ordered Si₀.₅Ge₀.₅ [Pmma] (+3.6% uniaxial strain along [001]) was studied in GFN1-xTB (tight binding) (remark: without LO-TO splitting), where its highest optical phonon frequency at Γ equals 417 cm^-1. Experimentally, Si0.5Ge0.5 (diamond-type random alloy, Fd-3m) has a highest zone-centre phonon of 490 cm⁻¹ (film, 300 K, Raman scattering).
YSi2TaO8 [I-4m2] was studied in DFT-PBEsol (remark: without LO-TO splitting), where its highest optical phonon frequency at Γ equals 1050 cm^-1.
Within DFT-PBEsol, hcp Ru (remark: without LO-TO splitting) is found to have a highest optical phonon frequency at Γ of 267 cm^-1.
Within MACE-MPA-0 (machine-learned potential), Pb₂HfTiO₆ [Pmm2] (remark: without LO-TO splitting) is found to have a highest optical phonon frequency at Γ of 690 cm^-1.
HgBeS₂ [P3m1] was studied in DFT-PBEsol (remark: without LO-TO splitting), where its highest optical phonon frequency at Γ equals 582 cm^-1.
Within MACE-MPA-0 (machine-learned potential), Ni₃Ag₃Sn₂ [Pm] (remark: without LO-TO splitting) is found to have a highest optical phonon frequency at Γ of 206 cm^-1.
Within DFT-PBEsol, ordered Sn₀.₂₅Si₀.₇₅O₂ [Immm] (+3% biaxial strain in the (010) plane, other dimensions held) (remark: without LO-TO splitting) is found to have a highest optical phonon frequency at Γ of 833 cm^-1.
PtS₂ [P3̄m1] (+0.8% biaxial strain in the (0001) plane) was studied in GFN1-xTB (tight binding) (remark: without LO-TO splitting), where its highest optical phonon frequency at Γ equals 266 cm^-1. Experiment gives PtS2 (P-3m1) a highest zone-centre phonon of 343 cm⁻¹ (film, Raman).
GaAlAsSb [P3m1] (+1% biaxial strain in the (0001) plane) was studied in DFT-PBEsol (remark: without LO-TO splitting), where its highest optical phonon frequency at Γ equals 315 cm^-1.
Within DFT-PBEsol, Ni3Si [Pm-3m] (+3.6% biaxial strain in the (111) plane, other dimensions held) (remark: without LO-TO splitting) is found to have a highest optical phonon frequency at Γ of 293 cm^-1.
Within SevenNet-0 (machine-learned potential), KYTi2O6 [Amm2] (remark: without LO-TO splitting) is found to have a highest optical phonon frequency at Γ of 722 cm^-1.
MgGaScO₄ [Imma] was studied in MACE-MPA-0+D3(BJ) (machine-learned potential) (remark: without LO-TO splitting), where its highest optical phonon frequency at Γ equals 638 cm^-1.